DFT results

Calculations on BGa2InPSb3 in No. 8 with SOGGA yield a calculated electronic band gap of 0.00 eV.

Calculations on AlB2-type B2Hf (+1.5% uniaxial strain parallel to [11-20]) with TPSS yield a DOS within ~0.2 eV of E_F of 0.096 states/eV per atom, a strain energy E_s of 3.843 meV atom⁻¹ and a stress along the uniaxial loading direction (positive for tension) of 8.381 GPa.

With HSE06, we obtain for B4InNSb4 in No. 160 a V/N of 17.6 Å^3/atom.

Calculations on La4SnSe3 in I4/mmm (+0.8% uniaxial strain along [100]) with PBEsol yield a DOS within ~0.2 eV of E_F of 0.457 states/eV per atom, a strain energy E_s of 0.934 meV atom⁻¹ and a stress along the uniaxial loading direction (positive for tension) of 1.242 GPa.

Calculations on SeTiY in No. 129 with LDA yield a calculated electronic band gap of 0.00 eV.

Calculations on S6SnTiZr in No. 8 with r2SCAN+D3(BJ) yield a cell length a of 13.19 Å, a b-axis length of 3.582 Å, a lattice parameter c of 8.655 Å, a crystallographic density D_x of 3.793 g/cm^3, an average nearest-neighbor distance of 2.472 Å and a conventional unit-cell parameter β of 105.4 °.

Calculations on AlTi2 in No. 194 with PET-OMAD-S (machine-learned potential) yield a G_VRH of 59.26 GPa, a VRH-averaged elastic modulus E of 149.9 GPa, a C11 of 193.2 GPa, a C12 of 100.5 GPa, a C13 of 38.07 GPa and a C33 of 219.4 GPa.

Calculations on RhO2 in R-3m with rVV10 yield a calculated electronic band gap of 0.00 eV.

With r2SCAN, we obtain for GeSiC2 in P-4m2 (at 4 GPa) a frequency of the lowest Γ-point optical mode (negative values denote imaginary frequencies) of 298.6 1/cm, an isotropic average of the lattice thermal conductivity tensor at room temperature of 253.1 W/m·K, an in-plane (⊥ c) lattice thermal conductivity at room temperature of 274.1 W/m·K, a lattice thermal conductivity in the c direction at room temperature of 211.0 W/m·K and a κ_l,avg (300 K, no isotope scattering) of 400.0 W/m·K.

Calculations on AuPdTi in No. 107 (-1% equibiaxial strain in (110)) with PET-OMAD-S (machine-learned potential) (remark: without LO-TO splitting) yield a highest Γ-point phonon frequency of 225 1/cm.

Calculations on Al2Co2Ge in No. 164 with LDA yield a DOS within ~0.2 eV of E_F of 0.626 states/eV per atom.

Calculations on LiSc8ZnZr2 in No. 139 with PBEsol yield a DOS within ~0.4 eV of E_F of 1.383 states/eV per atom, a G_VRH of 35.79 GPa, a VRH-averaged elastic modulus E of 90.21 GPa, a C11 of 97.41 GPa, a C12 of 42.32 GPa and a C13 of 48.56 GPa.

Calculations on CMgScSnTi in No. 47 with r2SCAN yield a crystallographic density D_x of 4.890 g/cm^3, an average nearest-neighbor distance of 2.353 Å, a mean bond length at the Sc site for 2-fold coordination of 2.257 Å and a mean bond length at the Ti site for 2-fold coordination of 2.138 Å.

With PET-MAD-S 1.6 (machine-learned potential), we obtain for Mo4NbRu in No. 156 a C44 of 91.03 GPa, a Hill-averaged Poisson ratio of 0.304, a polycrystalline longitudinal sound velocity of 5.246 km s⁻¹, a transverse sound velocity v_t of the polycrystalline aggregate of 2.782 km s⁻¹ and a Debye temperature from elastic wave velocities of 369.9 K.

With rVV10, we obtain for NiTe in No. 166 (-1% uniaxial strain parallel to [1-100]) a V/N of 22.1 Å^3/atom. Experiment gives unstrained NiTe (P63/mmc) a volume of 18.15 Å³/atom (diffraction).

Calculations on Fe2IKO6 in No. 146 with HSE06 (remark: without LO-TO splitting) yield a highest Γ-point phonon frequency of 749 1/cm.

Calculations on Br2FLa in No. 194 (+0.75% uniaxial strain parallel to [11-20]) with r2SCAN+D3(BJ) yield a frequency of the lowest Γ-point optical mode (negative values denote imaginary frequencies) of 17.22 1/cm.

With PET-OMat-S (machine-learned potential), we obtain for CuTe4Zn3 in No. 215 a Debye temperature from elastic wave velocities of 177.0 K.

With r2SCAN, we obtain for Ga3AlPN3 in Pm (-1.6% uniaxial strain along [100]) a V/N of 13.0 Å^3/atom.

Calculations on LiHf2Ti in P4/mmm with r2SCAN yield a heat of formation of 0.18 eV atom⁻¹.

Calculations on Na3O8P2Y in No. 12 with r2SCAN+D3(BJ)-ATM yield a calculated electronic band gap of 5.61 eV.

Calculations on AlV5 in No. 65 with HSE06 yield a calculated electronic band gap of 0.00 eV.

Calculations on CdF2H2O2Sr in No. 6 with r2SCAN+D3(BJ)-ATM yield a m_e* of 0.48 mₑ.

Calculations on Cl6GeKLi in No. 216 with LDA+SOC yield a calculated electronic band gap of 1.36 eV.